First-principles data

the (11-20) K3Cl2I surface in P-3m1 (4.6 Å film) was studied in HLE16, where its electron affinity equals 1.63 eV.
A two-dimensional crystal of bismuth selenoiodide in P21/m (1 layer) was studied in r2SCAN+D3(BJ), where its electron affinity equals 4.40 eV. In the lab, BiSeI (Pnma) shows an electron affinity of 4.1 eV (film, UPS ionisation energy minus the measured optical gap).
Within PBEsol+D3, the (11-20) Mg2Cd3S3Se2 surface in R3m (6.2 Å film) is found to have an electron affinity of 3.54 eV.
The (11-20) surface of SrZnBiH in P3m1 (6.7 Å film) was studied in r2SCAN meta-GGA, where its electron affinity equals 2.76 eV.
the (11-20) NaPdO6I surface in P312 (5.1 Å film) was studied in DFT (PBEsol), where its electron affinity equals 6.89 eV.
Within HSEsol, the (010) SrSbO2Cl surface in P21/m (4.2 Å film) is found to have an electron affinity of 2.79 eV.
the (010) Mg3S2Se surface in Cc (18.3 Å film) was studied in SCAN+rVV10, where its electron affinity equals 2.97 eV.
Within r2SCAN meta-GGA, the (100) indium phosphide surface in P42/mnm (17.9 Å film) is found to have an electron affinity of 4.10 eV. As measured, InP (F-43m) has an electron affinity of 4.3 eV ((100) face, cleaned and annealed surface, UV photoemission).
the (100) K2SnBr4 surface in C2/m (18.6 Å film) was studied in DFT (PBEsol), where its electron affinity equals 2.62 eV.
Within HSE06 hybrid DFT, the (100) Ag5F3Br2 surface in C2/m (15.4 Å film) is found to have an electron affinity of 5.08 eV.
Within HISS+SOC, the (11-20) MgCdSTe surface in R3m (8.6 Å film) is found to have an electron affinity of 3.41 eV.
Within r2SCAN meta-GGA, the (110) HgGeSb2 surface in I-42d (11.2 Å film) is found to have an electron affinity of 4.41 eV.
Within HSE06 hybrid DFT, a (11-20) thin film of YTlGeBr6 (about 14 Å thick (on the ordered crystal's own axes)) is found to have an electron affinity of 2.84 eV.
Within vdW-DF3-opt2, a two-dimensional crystal of PdN2O6 (remark: doubtful: it relaxed to a cell whose proportions differ from the given one's by over 8%) is found to have an electron affinity of 5.63 eV.
Within DFT (PBEsol), the (11-20) Cs2FeF6 surface in P-3m1 (6.1 Å film) is found to have an electron affinity of 4.79 eV.
Within r2SCAN meta-GGA, the (001) BaAs2P surface in C2/m (4.5 Å film) is found to have an electron affinity of 1.94 eV.
A (001) thin film of Lu2ZrO5 (about 11 Å thick (on the ordered crystal's own axes), with Y for the outermost Lu) was studied in MS1, where its electron affinity equals 0.98 eV.
Within WC, the (100) Na4TlI5 surface in Immm (9.1 Å film) is found to have an electron affinity of 1.86 eV.
Within r2SCAN+D3(BJ), the (101) CsCuF3 surface in P4/mbm (6.7 Å film) is found to have an electron affinity of 4.97 eV.
The (010) surface of CdHgZnSe3 in Cm (4.2 Å film) was studied in optB86b-vdW, where its electron affinity equals 4.08 eV.
the (010) Mg2CdO3 surface in Cc (5.0 Å film) was studied in r2SCAN+D3(BJ)-ATM, where its electron affinity equals 3.24 eV.
The (100) surface of Cs2PtF4Cl2 in I4/mmm (3.5 Å film) was studied in r2SCAN meta-GGA, where its electron affinity equals 4.23 eV.
Within r2SCAN meta-GGA, a two-dimensional crystal of In2Ga6Se7S is found to have an electron affinity of 3.82 eV.
Within r2SCAN meta-GGA, the (010) strontium tellurate surface in P2/c (12.1 Å film) is found to have an electron affinity of 3.18 eV.